DFT results

[DFT (PBEsol)] L10 NiFe in P4/mmm: magnetic moment = 1.58 μB per atom; vs expt.: NiFe (alloy, Fm-3m): saturation moment per atom = 1.64 μB (magnetic induction)
[PET-OMat-S (machine-learned potential)] InAs in P6_3/mmc, #194, pressure: 4 GPa: V/N = 22.7 Å³/atom; vs expt.: InAs (F-43m) at ambient pressure: volume = 27.79 Å³/atom (diffraction)
[DFT (PBE)] FeSrCO2 in P4/mmm, #123, -0.75% uniaxial strain parallel to [001]: mean strain normal to the load axis = 0.151 %
[DFT (PBEsol)] PbCa6Sr in P4/mmm, #123: V/N = 37.2 Å³/atom
[HSE06@PBE] InTe, sheet: IP = 5.78 eV
[GFN1-xTB (tight binding)] In2GaP3 in P3m1: V/N = 24.9 Å³/atom
[PBEsol+D3] GaB5N3P3 in Amm2, #38 (remark: doubtful: it includes the strain energy of another functional's geometry): enthalpy of formation = -0.04 eV per atom
[DFT-LDA] ScBiSTe2 in R3m, #160: shear modulus (VRH average) = 29.57 GPa, Hill Young's modulus E_H = 73.80 GPa, elastic stiffness coefficient c11 = 94.70 GPa, elastic stiffness coefficient c12 = 27.61 GPa, elastic stiffness coefficient c13 = 31.02 GPa
[r2SCAN meta-GGA] HfTiCN in R3m, #160, in the TiTaCN lattice: N(E) within ~0.2 eV of E_F = 0.273 states/eV per atom, mean Fermi speed = 7.218 10⁵ m/s
[DFT (PBE)] Mg2LaTaO6 in R-3: calculated band-gap energy = 4.27 eV
[DFT (PBE)] Ge: V/N = 24.2 Å³/atom; vs expt.: volume = 22.64 Å³/atom (298 K, diffraction)
[DFT (PBEsol)] ZnPtZr4 in C2/m, #12, +3% uniaxial strain parallel to [100]: lattice parameter a = 11.66 Å, b-axis length = 3.267 Å, lattice parameter c = 6.457 Å, density = 8.789 g/cc, average nearest-neighbor distance = 2.879 Å, minimum first-shell coordination distance d_min of Zr = 2.869 Å
[rev-vdW-DF2] Cd5SeTe4 in I4/mmm, #139: V/N = 27.8 Å³/atom
[DFT-LDA] C in Fd-3m, #227, +3% equibiaxial strain in (001), other strain components zero (remark: without LO-TO splitting): highest phonon wavenumber at q = 0 (without LO–TO splitting) = 1270 cm-1; vs expt.: unstrained C (diamond, Fd-3m): highest zone-centre phonon = 1332 cm⁻¹ (single crystal, Raman)
[PET-MAD-S 1.6 (machine-learned potential)] SnCsClI2 in Pmmm, #47: V/N = 42.3 Å³/atom
[rev-vdW-DF2] W4Se3Te5 in P3m1, +1.6% biaxial strain in the (0001) plane: ε_⊥ (normal to the (0001) plane) = -0.746 %